DFT results

[GW (G0W0@PBE)] hexagonal diamond (carbon): computed band gap = 4.46 eV; vs measured: C (diamond, Fd-3m): band gap 5.5 eV (bulk)
[PBE+D3] cubic perovskite caesium cadmium fluoride in Pm-3m: computed band gap = 3.34 eV
[HSEsol] monoclinic ZrTi3O8 in Cm, +1.6% biaxial strain in the (100) plane: computed band gap = 4.26 eV
[r2SCAN+D3(BJ)] hexagonal ScIn2Bi2As in P-6m2: volume = 35.0 Å³/atom
[PET-OMat-S (machine-learned potential)] monoclinic Co6PdNi in Pm: volume = 11.5 Å³/atom
[WC] wurtzite cuprous iodide in P6_3mc, +1.6% uniaxial strain along [0001]: volume = 26.9 Å³/atom; vs measured: unstrained CuI (P63mc): volume 28.51 Å³/atom (diffraction)
[r2SCAN+D3(BJ)] ZrSnSSe3 in P3m1, +2.4% biaxial strain in the (0001) plane, other dimensions held: computed band gap = 0.89 eV
[DFT (PBEsol)] monoclinic VPtTe4 in P2/m, at 6 GPa: volume = 22.8 Å³/atom
[r2SCAN meta-GGA] OsSi in Pm-3m (remark: doubtful): density of states within about 0.2 eV of the Fermi level = 0.141 states/eV per atom
[DFT (PBEsol)] tetragonal barium titanium oxide, +1.2% uniaxial strain along [110] (remark: without LO-TO splitting): highest zone-center phonon frequency = 514 cm-1; vs measured: unstrained BaTiO3 (P4mm): highest zone-centre phonon 519 cm⁻¹ (polycrystal, Raman)
[MACE-MPA-0+D3(BJ) (machine-learned potential)] Al3TaO7 in Cmmm: formation energy = -2.58 eV/atom
[MACE-MPA-0 (machine-learned potential)] trigonal Co3Ti2Si4 in P-3m1: bulk modulus = 155 GPa
[LAK] monoclinic Pb2TeS5 in C2/c: computed smallest direct gap = 1.139 eV
[rev-vdW-DF2] monoclinic Hf3ZrCN3 in Pm, +2.4% uniaxial strain along [100], other dimensions held: computed band gap = 0.00 eV
[DFT (PBE)] rhombohedral LaBiGa2O6 in R3: mean electron effective mass = 0.67 m_e
[PET-OMat-S (machine-learned potential)] trigonal LaLuO3 (lanthanum lutetium oxide) in P3m1, +0.75% uniaxial strain along [11-20]: volume = 14.7 Å³/atom
[r2SCAN meta-GGA] monoclinic NbCr2RuCN in Pm, +2% biaxial strain in the (001) plane: density of states within about 0.4 eV of the Fermi level = 0.637 states/eV per atom
[PBE0] CuPt-ordered Ga2PAs: computed smallest direct gap = 2.607 eV; vs measured: GaP0.5As0.5 (alloy, F-43m): smallest direct gap 2.04 eV (polycrystal, 1e+17 carriers per cm³, 300 K, electroreflectance)
[GW (G0W0@PBE)] monoclinic YSc2InN4 in P2/m: computed band gap = 1.55 eV
[GW (G0W0@PBE)] trigonal Ag2ClBr in P3m1: computed smallest direct gap = 2.299 eV
[r2SCAN meta-GGA] cubic W3Al in Pm-3n: formation energy = -0.08 eV/atom
[DFT (PBEsol)] CrSSe, sheet, on the lattice of VSSe (remark: doubtful): work function = 5.17 eV
[PET-MAD-S 1.6 (machine-learned potential)] monoclinic Ti2NbN3 in C2/m: shear modulus (Hill average) = 130.3 GPa, Young's modulus (Hill average) = 334.8 GPa
[DFT (PBEsol)] monoclinic HfTi2VO8 in P2, -0.8% biaxial strain in the (010) plane: longest distance from Ti to its first shell of neighbours = 2.119 Å, strain normal to the (010) plane = 0.863 %
[DFT (PBE)] GeSi2O6 in C2, +1.2% uniaxial strain along [100]: mean electron effective mass = 0.54 m_e
[PBE+D3(BJ)] 2H-tin(IV) sulfide, -1% uniaxial strain along [1-100]: mean transverse strain = 0.283 %
[DFT (PBEsol)] monoclinic InGaO3 in C2/m, at 8 GPa: mean electron effective mass = 0.20 m_e
[DFT-LDA] W3MoSi8 in C2/m, +3% biaxial strain in the (010) plane: density of states within about 0.4 eV of the Fermi level = 0.168 states/eV per atom
[r2SCAN meta-GGA] W3S5Se, sheet, +0.75% uniaxial strain along a shortest lattice vector: transverse strain in the plane = -0.171 %
[DFT (PBEsol)] monoclinic Ir3Ni5Ge2Si6 in Pm (remark: doubtful: it includes the strain energy of another functional's geometry): formation energy = -0.55 eV/atom
[HSE06 hybrid DFT] monoclinic TaTiV2O8 in Cm: net magnetic moment = 0.25 μB/atom
[DFT (PBEsol)] trigonal Cd2Mg6S5Se3 in P3m1: computed band gap = 1.34 eV